Computed values

## NbMn [R-3m]
PBE results
N(E) within ~0.2 eV of E_F: 0.998 states/eV per atom
⟨v_F⟩: 4.450 10⁵ m/s

## Ga2AlAs3 [P3m1], biaxially strained by -0.75% in the (0001) plane
RPBE+D3(BJ) results
computed energy band gap: 0.88 eV

## MgZnO2 [Pm], biaxially strained by +1% in the (010) plane
PET-OMat-S (machine-learned potential) results
energy relative to the unstrained structure: 1.363 meV/atom
direction-averaged in-plane stress σ_ip (positive for tension): 1.833 GPa

## wurtzite CdSe [P6_3mc], [0001] axis strained uniaxially by +3%
PET-OMAD-S+D3(BJ) (machine-learned potential) results
frequency of the lowest Γ-point optical mode (negative values denote imaginary frequencies): 30.96 cm-1

## InAuS [Cmme]
LDA results
remark: doubtful
N(E) within ~0.4 eV of E_F: 0.287 states/eV per atom

## BaAl4 [I4/mmm], biaxially strained by +4.5% in the (001) plane
PBE results
computed energy band gap: 0.00 eV

## MoSSe, two-dimensional structure
PBEsol results
remark: doubtful
electron affinity: 4.37 eV

## Mo4S2Se3Te3 [Pm]
PBE+D3(BJ) results
N(E) within ~0.4 eV of E_F: 0.367 states/eV per atom

## ScGaO3 [R3c], at the lattice parameters of InGaO3
LDA results
remark: doubtful
direction-averaged hole mass m_h (harmonic mean): 1.982 m₀

## NbMoO5 [Amm2], at the lattice parameters of VMoO5
PBEsol results
remark: doubtful
N(E) within ~0.2 eV of E_F: 0.298 states/eV per atom

## α-Sn, [111] axis strained uniaxially by +1.5%
PBE results
computed energy band gap: 0.00 eV
experiment: unstrained Sn (Fd-3m): band gap = 0 eV (at an unstated temperature)

## In2TeSe [R3m], at 2 gigapascals
LDA results
average volume per atom: 28.6 A^3/atom